DFT results

Q: What does revPBE+D3(BJ) give for a substitutional Se impurity at the I site (Se$_{\mathrm{I}}$) (3-fold site) in orthorhombic barium iodide (doped with 12.5% selenium)?
A: The cell spin magnetic moment is 1 Bohr magnetons and the maximum local spin moment is 0.816 Bohr magnetons.

Q: What does PBE+D3(BJ) give for Hf$_{2}$ZrSe$_{3}$Te$_{3}$ (Cm, #8)?
A: The length of lattice vector a is 19.78 angstrom, the b-axis lattice constant is 3.796 angstrom, the unit-cell edge length c is 6.390 angstrom, the mass density is 7.394 g cm⁻³, the mean nearest-neighbour distance is 2.732 angstrom and the conventional unit cell angle β is 90.91 °.

Q: What does mBJ give for Al10 Ga1 In1 N6 P6 (P1)?
A: The calculated bandgap is 0.55 eV.

Q: What does PBE+SOC give for a B20 AuBe(0 0 1) slab (11.6 Å thick layer)?
A: The density of states N(E) averaged over approximately E$_{F}$ ± 0.2 eV is 0.215 states/eV per atom.

Q: What does HSE06@PBE give for neutral Si on the Ge site (Si$_{\mathrm{Ge}}$) in GeSi$_{5}$ (I$\bar{4}$m2, #119) (30 atoms/cell)?
A: The calculated widest DOS gap near the Fermi level E$_{F}$ is 1.131 eV and the calculated energy separation between the highest filled and lowest empty states is 1.131 eV.

Task: estimate the rev-vdW-DF2 result for a neutral Fe vacancy (V$_{\mathrm{Fe}}$) (next to 10 Fe and 4 Pt) in Fe$_{6}$PtNi (P4/mmm, #123) (32 atoms/cell).
Answer: density of states N(E) averaged over approximately E$_{F}$ ± 0.4 eV 1.036 states/eV per atom, electron spin polarization in an energy window around E$_{F}$ -57.66 %, cell spin magnetic moment 67.09 Bohr magnetons and maximum local spin moment 2.828 Bohr magnetons

Q: What does SevenNet-0 (machine-learned potential) give for N substituting for C in zinc-blende GeC (F-43m) (1 in 16)?
A: The substitution energy E$_{sub}$ is -0.96 eV.

Task: estimate the DFT-PBEsol result for an ordered Hg$_{0.4}$Zn$_{0.6}$S(11$\bar{2}$0) slab (R3m, #160) (7.8 Å thick layer).
Answer: γ$_{surf}$ 0.30 J m-2

Task: estimate the WC result for a hafnium silicon telluride(1 0 0) slab (P4/nmm, #129) (3.7 Å thick layer).
Answer: E$_{vac}$ − E$_{F}$ 4.47 eV

Task: estimate the DFT-PBEsol result for rock-salt sodium chloride (Fm$\bar{3}$m, #225).
Answer: average volume per atom 21.9 Å³ per atom
Experimentally, it has a volume of 22.43 Å³/atom (298 K, diffraction).

Task: estimate the MACE-MPA-0 (machine-learned potential) result for In$_{9}$Al$_{2}$GaAs$_{12}$ (Cm, #8).
Answer: Hill-averaged shear modulus G$_{H}$ 22.26 GPa, VRH-averaged elastic modulus E 58.78 GPa, ω$_{max}$(Γ) of the simulation cell 324.9 cm⁻¹ and energy relative to the composition-weighted average of In$_{3}$AlAs$_{4}$ and In$_{3}$GaAs$_{4}$ in their R3m forms -0.449 meV per atom

Q: What does HSE06@PBE give for the (001) surface of ZnS (P42/mnm) (7.6 Å film)?
A: The valence band maximum below the vacuum level is 6.98 eV.
In experiments on ZnS (phase not stated), the ionisation energy is 7.6 eV.

Task: estimate the B3LYP result for Al$_{4}$In$_{2}$P$_{3}$As$_{3}$ (Cm, #8).
Answer: calculated bandgap 2.55 eV

Task: estimate the DFT-PBEsol result for zinc-blende SnC (F-43m).
Answer: average volume per atom 15.9 Å³ per atom

Task: estimate the DFT-PBEsol result for PdNi$_{5}$ (P2/m, #10) (remark: without LO-TO splitting).
Answer: highest optical phonon frequency at Γ 307 cm⁻¹

Q: What does SevenNet-l3i5 (machine-learned potential) give for a neutral C self-interstitial (C$_{\mathrm{i}}$) in Si$_{3}$CGe$_{2}$ (P3m1, #156) (24-atom supercell, referenced to the pure elements)?
A: The E$_{form}$ is 0.81 eV.

Task: estimate the DFT-HSE06 result for a chalcopyrite-type zinc germanium phosphide(1 1 0) slab (5.8 Å thick layer).
Answer: calculated direct band gap 1.029 eV
In experiments on bulk ZnGeP2 (chalcopyrite, I-42d), the smallest direct gap is 2.37 eV (298 K).

Q: What does DFT-PBE give for ZrSnSiGeO$_{8}$ (Pmmm, #47)?
A: The electron effective mass m* is 0.33 m_0.

Q: What does DFT-r2SCAN give for a substitutional N impurity at the O site (N$_{\mathrm{O}}$) in tetragonal tin monoxide (1 out of 16) (remark: doubtful: it includes the strain energy of another functional's geometry)?
A: The substitution energy E$_{sub}$ is 3.37 eV.

Task: estimate the AM05 result for Fe$_{3}$NiSbAs$_{7}$ (Pm, #6).
Answer: density of states N(E) averaged over approximately E$_{F}$ ± 0.4 eV 0.419 states/eV per atom, electron spin polarization in an energy window around E$_{F}$ 9.73 % and maximum local spin moment 0.544 Bohr magnetons

Task: estimate the PBE0@PBE result for a substitutional Sb impurity at the Si site (Sb$_{\mathrm{Si}}$) in disilicon dinitride oxide (Cmc2$_{1}$, #36) (1 out of 12) (remark: doubtful).
Answer: calculated widest DOS gap near the Fermi level E$_{F}$ 2.332 eV

Task: estimate the DFT-HSE06 result for neutral As on the Ge site (As$_{\mathrm{Ge}}$) (site 1 of 2) in a sheet of GeAsSe (24 atoms/cell).
Answer: calculated widest DOS gap near the Fermi level E$_{F}$ 1.510 eV, calculated energy separation between the highest filled and lowest empty states 0.583 eV and maximum local spin moment 0.119 Bohr magnetons

Q: What does LDA+U give for a substitutional Ta impurity at the Mo site (Ta$_{\mathrm{Mo}}$) in ordered W$_{0.5}$Mo$_{0.5}$O$_{3}$ (P4mm, #99) (1 out of 4)?
A: The calculated widest DOS gap near the Fermi level E$_{F}$ is 0.403 eV and the calculated energy separation between the highest filled and lowest empty states is 0.000 eV.

Task: estimate the DFT-PBEsol result for a rock-salt titanium nitride(1 1 0) slab (10.5 Å thick layer).
Answer: E$_{vac}$ − E$_{F}$ 3.20 eV
When TiN (Fm-3m) is measured, the work function is 3.75 eV.

Task: estimate the DFT-PBE result for Pd substituting for Au (site 2 of 3) in Au5CuSn6 (P-3m1) (6.67% Pd).
Answer: length of lattice vector a 4.349 angstrom, unit-cell edge length c 16.68 angstrom, average of the 8 shortest interatomic distances from the doping site 2.818 angstrom and relative change in mean atomic volume -0.965 %

Q: What does DFT (LDA) give for chromium(III) chloride (P3$_{2}$12, #153)?
A: The maximum local spin moment is 2.934 Bohr magnetons.
In experiments on it, the ordered moment is 2.82 μB (for Cr, 4.2 K).

Q: What does DFT-PBE give for LaPd$_{2}$Ge$_{2}$ (Fmmm, #69) ((110) biaxial strain ε$_{∥}$ = +1.6%, ordered-cell indexing)?
A: The length of lattice vector a is 6.123 angstrom, the b-axis lattice constant is 6.339 angstrom and the unit-cell edge length c is 10.36 angstrom.

Task: estimate the rev-vdW-DF2 result for a 2D sheet of Janus PtSSe (5-layer stack) (remark: doubtful).
Answer: E$_{vac}$ − E$_{F}$ 5.84 eV

Q: What does DFT-PBEsol give for LiCuS (P4$_{2}$/mmc, #131)?
A: The length of lattice vector a is 3.940 angstrom, the unit-cell edge length c is 5.372 angstrom, the mass density is 4.083 g cm⁻³, the mean nearest-neighbour distance is 2.384 angstrom and the minimum nearest-neighbour distance is 2.384 angstrom.

Q: What does DFT-PBEsol give for a 2D sheet of ordered GaTe$_{0.5}$S$_{0.5}$ (remark: doubtful)?
A: The conduction band minimum below the vacuum level is 4.67 eV.

Q: What does DFT-PBEsol give for the (110) surface of Cs3BrI2 (P4/mmm) (6.3 Å film)?
A: The γ$_{surf}$ is 0.13 J m-2.

Task: estimate the DFT-PBEsol result for GaAlNAs (P3m1, #156).
Answer: density of states N(E) averaged over approximately E$_{F}$ ± 0.4 eV 0.150 states/eV per atom